Within PET-OMat-S (machine-learned potential), Ru3NiPt2Al6 (Cmmm) is found to have an E_form of -0.83 eV/atom.
Ti2CuAl (P4/mmm) (+0.5% biaxial strain in the (001) plane) was studied in PBEsol, where its atomic volume equals 14.8 Å^3/atom.
Within r²SCAN, gamma-CuTi-type ZrAg is found to have a lowest zone-center optical phonon frequency (negative if imaginary) of 124.7 cm⁻¹.
CuAgIn5Sn (P4mm) (at 1 GPa) was studied in PBEsol (remark: doubtful), where its DOS near E_F (about ±0.2 eV) equals 0.342 states/eV per atom.
FePd (R-3m) (-2% biaxial strain in the (10-10) plane) was studied in PBE, where its strain perpendicular to the (10-10) plane equals 2.040 %.
Within TPSS, ZrHf2TiS8 (C222) (remark: doubtful: the gap is so narrow that the bands may be inverted) is found to have a CBM effective mass of 0.23 m₀.
Within PET-OMat-S+D3(BJ) (machine-learned potential), Bi2TeSe (P3m1) is found to have an E_form of -0.25 eV/atom.
SnGe2Se3 (Cm) was studied in PBEsol, where its calculated electronic band gap equals 0.22 eV.
Ag3CuIn8 (C222) was studied in LAK, where its DOS near E_F (about ±0.4 eV) equals 0.336 states/eV per atom.
SnCdSSe (R3m) was studied in PET-OMAD-S (machine-learned potential) (remark: without LO-TO splitting), where its highest Γ-point phonon frequency equals 196 cm⁻¹.
Experimentally, Ni (Fm-3m) has a bulk modulus of 186 GPa (300 K). Within r²SCAN, face-centered cubic Ni is found to have a bulk modulus B of 218 GPa.
Within PW91, In2GaNAs2 (Imm2) (remark: doubtful: it includes the strain energy of another functional's geometry) is found to have an E_form of 0.01 eV/atom.
Experiment gives SiBr4 (P21/c) a = 10.132, b = 6.7, c = 10.239 Å (147 K, synchrotron X-ray powder diffraction, on the paper's own axes). Experiment gives SiBr4 (cubic, Pa-3) at ambient pressure a density of 3.292 g/cm³ (194 K). SiBr4 (P21/c) (at 0.5 GPa) was studied in r²SCAN+D3(BJ), where its unit-cell parameter a equals 9.866 Å, its cell parameter along the b axis equals 6.569 Å, its unit-cell parameter c equals 9.957 Å, its density ρ equals 3.659 g/cm3, its average nearest-neighbor distance equals 2.191 Å and its minimum distance from Br to its nearest neighbors equals 2.189 Å.
Sb2STe2 (R3m) was studied in PBE+D3, where its C13 equals 24.81 GPa, its C33 equals 45.98 GPa, its C44 equals 29.99 GPa and its Poisson's ratio (Hill) equals 0.251.
Within PBE, Ga3AlN4 (Cm) (+3% biaxial strain in the (100) plane) is found to have a unit-cell parameter a of 11.72 Å, a cell parameter along the b axis of 3.291 Å, a unit-cell parameter c of 5.698 Å, a density ρ of 5.049 g/cm3, an average nearest-neighbor distance of 1.959 Å and a minimum distance from Al to its nearest neighbors of 1.922 Å.
Within PBE, ordered WGe0.5Si1.5 (Cmmm) (-3% axial strain along [100] at fixed cross-section) is found to have a DOS near E_F (about ±0.4 eV) of 0.173 states/eV per atom.